Computed values

We ran r2SCAN on GdAl3Ge in P3m1 and found that its magnetic moment per atom is 0.0 μB per atom.
When cubic palladium fluoride PdF₂ in Fd3̄m, no. 227 is calculated with PBE, the magnetic moment per atom is 0.0 μB per atom.
When natisite-type Li₂VSiO₅ is calculated with r2SCAN+U (remark: the magnetic order is undecided), the magnetic moment per atom is 0.0 μB per atom.
When monoclinic rubidium magnesium zirconium fluoride RbMgZrF₇ in P2₁/m, no. 11 is calculated with r2SCAN, the magnetic moment per atom is 0.0 μB per atom.
When Na2NiIrO4 in P2/m is calculated with r2SCAN+U, the magnetic moment per atom is 0.0 μB per atom.
When cubic Mn₂HgPo₄ in Fd3̄m, no. 227 is calculated with r2SCAN, the magnetic moment per atom is 1.1 μB per atom.
When KCu4S4 in Cmmm is calculated with r2SCAN+rVV10, the magnetic moment per atom is 0.0 μB per atom.
When orthorhombic lithium chromium iodide Li₅CrI₈ in Cmmm, no. 65 is calculated with r2SCAN+rVV10 (remark: the magnetic order is undecided), the magnetic moment per atom is 0.2 μB per atom.
We ran r2SCAN+D4 on H3P3O2Cl8 in P1 and found that its magnetic moment per atom is 0.0 μB per atom.
We ran r2SCAN+rVV10 on monoclinic Pb₄CuO₄Br in C2/m, no. 12 and found that its magnetic moment per atom is 0.0 μB per atom.
We ran r2SCAN+D4 on rhombohedral P₄S₃Br₂ in R3m, no. 160 and found that its magnetic moment per atom is 0.0 μB per atom.
We ran r2SCAN on antiperovskite Co₃PdN and found that its magnetic moment per atom is 1.1 μB per atom.
We ran r2SCAN+rVV10 on tetragonal sodium lithium tantalum telluride NaLi₂TaTe₄ in P4̄2m, no. 111 and found that its magnetic moment per atom is 0.0 μB per atom.
When orthorhombic Y-Ni compound YNi in Cmcm, no. 63 is calculated with r2SCAN, the magnetic moment per atom is 0.0 μB per atom.
We ran r2SCAN on LiRu4ZnP4 in Cmmm and found that its magnetic moment per atom is 0.0 μB per atom.
When Sr3Sn5 in Cmcm is calculated with PBE, the magnetic moment per atom is 0.0 μB per atom.
We ran PBE on tetragonal praseodymium copper germanide PrCu₂Ge₂ in I4/mmm, no. 139 (remark: 4f moments left out) and found that its magnetic moment per atom is 0.0 μB per atom.
We ran PBE on Li2ZrTeO6 in R3 and found that its magnetic moment per atom is 0.0 μB per atom.
We ran r2SCAN+D4 on monoclinic ZnPS₃ in C2/m, no. 12 and found that its magnetic moment per atom is 0.0 μB per atom.
When tetragonal Na₂PbP₄O₁₂ in P4/nbm, no. 125 is calculated with r2SCAN, the magnetic moment per atom is 0.0 μB per atom.
We ran PBE on NaGdS2 in R-3m and found that its magnetic moment per atom is 0.0 μB per atom. When NaGdS2 (R-3m) is measured, the saturation moment per atom is 1.8 μB (powder, 0.5 K, SQUID magnetometry).
When orthorhombic cesium lead iodide CsPb₂I₅ in Cmmm, no. 65 is calculated with r2SCAN+rVV10, the magnetic moment per atom is 0.0 μB per atom.
We ran r2SCAN+U+rVV10 on monoclinic vanadium chloride VCl₄ in P2/m, no. 10 (remark: the magnetic order is undecided) and found that its magnetic moment per atom is 0.2 μB per atom.
We ran vdW-DF3-opt2 on monoclinic erbium copper chloride Er₂CuCl₇ in C2, no. 5 (remark: 4f moments left out) and found that its magnetic moment per atom is 0.0 μB per atom.
We ran r2SCAN on rhombohedral strontium manganese oxide SrMn₃O₆ in R3, no. 146 (remark: the magnetic order is undecided) and found that its magnetic moment per atom is 0.1 μB per atom.
When tetragonal cobalt aluminum silicide CoAlSi in I4/mmm, no. 139 is calculated with r2SCAN, the magnetic moment per atom is 0.0 μB per atom.
We ran r2SCAN+U on orthorhombic rubidium iron fluoride RbFe₂F₆ in Imma, no. 74 and found that its magnetic moment per atom is 0.0 μB per atom.
When orthorhombic potassium iron sulfide K₂Fe₅S₆ in F222, no. 22 is calculated with r2SCAN, the magnetic moment per atom is 0.0 μB per atom.
When rhombohedral cesium gadolinium sulfide CsGdS₂ in R3̄m, no. 166 is calculated with PBE, the magnetic moment per atom is 0.0 μB per atom.
When orthorhombic lanthanum zirconium fluoride LaZrF₇ in Pmmn, no. 59 is calculated with r2SCAN+rVV10, the magnetic moment per atom is 0.0 μB per atom.
We ran r2SCAN on tetragonal ErZnAsO in P4/nmm, no. 129 (remark: 4f moments left out) and found that its magnetic moment per atom is 0.0 μB per atom.
When tetragonal cobalt manganese molybdenum oxide CoMnMoO₆ in P4̄2₁m, no. 113 is calculated with PBE+U, the magnetic moment per atom is 0.7 μB per atom.